Calculated properties

## Ba<sub>4</sub>Pt<sub>4</sub>CdZn<sub>2</sub>In in P222, No. 16
r2SCAN results
V/N: 26.5 A^3/atom

## Ba2Sr2SnTe5 in C2
HSE06 results
V/N: 39.5 A^3/atom

## ZrSe2 in P-3m1
HSE06 results
V/N: 28.2 A^3/atom

## TlSrHfSbO<sub>6</sub> in F-43m, No. 216
r2SCAN results
V/N: 13.5 A^3/atom

## zircon-type ThGeO<sub>4</sub>
r2SCAN results
V/N: 14.4 A^3/atom
measured: volume = 14.24 Å³/atom (diffraction)

## NbMo6Se8 in P1
PBEsol results
V/N: 20.0 A^3/atom

## Tl<sub>2</sub>Ru<sub>2</sub>O<sub>7</sub> in Fd-3m, No. 227
r2SCAN results
V/N: 12.1 A^3/atom

## CsNO<sub>2</sub> in P3<sub>1</sub>21, No. 152
r2SCAN results
V/N: 20.6 A^3/atom

## Nd3TaN4 in C2/c
r2SCAN results
V/N: 14.9 A^3/atom

## Hf<sub>3</sub>W<sub>5</sub>Se<sub>10</sub>Cl<sub>6</sub>F<sub>6</sub> in Amm2, No. 38
r2SCAN+rVV10 results
V/N: 23.3 A^3/atom

## Pt<sub>3</sub>Au in R3m, No. 160
r2SCAN results
V/N: 15.8 A^3/atom

## Sc2NCl2 in P-3m1
r2SCAN+rVV10 results
V/N: 17.1 A^3/atom

## Li<sub>4</sub>(C<sub>6</sub>H<sub>4</sub>BO<sub>3</sub>)(C<sub>6</sub>H<sub>4</sub>O<sub>3</sub>N)<sub>3</sub>·4H<sub>2</sub>O in P1, No. 1
r2SCAN+D4 results
V/N: 9.3 A^3/atom

## RhAs<sub>11</sub>S<sub>12</sub>Br<sub>12</sub> in P1, No. 1
HSE06+D3 results
V/N: 23.6 A^3/atom

## TlMg<sub>7</sub>RhSn<sub>15</sub>O<sub>40</sub> in Pm, No. 6
HSE06 results
V/N: 13.0 A^3/atom

## Ta<sub>3</sub>WS<sub>8</sub> in Cm, No. 8
r2SCAN+rVV10 results
V/N: 19.1 A^3/atom